Calculated properties

At the r2SCAN+D3(BJ) level, C2H6Cl5TaSe (Cmc21, orthorhombic) shows an average volume per atom of 17.2 Å3/atom. According to SevenNet-l3i5+D3(BJ) (machine-learned potential), C2H8MgN2O4S2 (P21/c, monoclinic) (at p = 4 GPa) has an average volume per atom of 10.0 Å3/atom. In the lab, C2H8MgN2O4S2 (P21/c) at ambient pressure shows a volume of 12.83 Å³/atom (diffraction). At the EAM (force field) level, Mo2 W1 (P-1, triclinic) shows an average volume per atom of 15.8 Å3/atom. According to PBEsol, In2 Pd1 Rh1 (P4/mmm, tetragonal) (P4/mmm site ordering, fraction of unlike pairs = 33%) has an average volume per atom of 16.7 Å3/atom. At the PBEsol level, Rh1 Ti1 V1 (P2/c, monoclinic) (biaxially strained by +1.5% in the (001) plane) shows an average volume per atom of 14.2 Å3/atom. According to OFR2, WC-type TaC (P-6m2) has an average volume per atom of 11.5 Å3/atom. Experimentally, TaC (Fm-3m) has a volume of 11.04 Å³/atom (diffraction). According to MACE-MPA-0 (machine-learned potential), EuSrTi2O6 (I-42m) has an average volume per atom of 12.2 Å3/atom. At the HSE06 level, A15 Ti3Ir (+2.25% uniaxial strain parallel to [110]) shows an average volume per atom of 15.6 Å3/atom. As measured, unstrained Ti3Ir (Pm-3n) has a volume of 15.64 Å³/atom (diffraction). According to LDA, NbCo2Sb (Fm-3m) has an average volume per atom of 13.6 Å3/atom. At the PBEsol level, C2 Ge1 Se1 Ti4 (P-6m2, hexagonal) shows an average volume per atom of 13.1 Å3/atom. At the CHGNet 0.3.0 (machine-learned potential) level, N3 V2 W1 (P3, trigonal) (biaxially strained by -1% in the (0001) plane) shows an average volume per atom of 9.9 Å3/atom. At the mBEEF level, Fe1 Si2 Ta2 (P4/mbm, tetragonal) (at p = 6 GPa) shows an average volume per atom of 13.4 Å3/atom. According to PBEsol, Cu3 Ir1 (C2/m, monoclinic) has an average volume per atom of 12.3 Å3/atom. At the r2SCAN level, ordered Sn0.25Ge0.75Se0.75Te0.25 (Amm2, orthorhombic) (biaxially strained by +2% in the (100) plane) shows an average volume per atom of 26.0 Å3/atom. According to rev-vdW-DF2, ordered CGe0.5Si0.5 (R3m, rhombohedral) (biaxially strained by -1% in the (0001) plane) has an average volume per atom of 11.9 Å3/atom. At the PET-OMat-S (machine-learned potential) level, Ag1 Al4 Cu2 (R-3m, rhombohedral) shows an average volume per atom of 16.9 Å3/atom.